CsCrUO6(OH)·H2O (P21/c): calculated and measured properties

### Volume
| source | value | notes |
|---|---|---|
| r²SCAN | 15.32 Å³/atom | calculated |
| lab | 15.07 Å³/atom | 296 K, diffraction |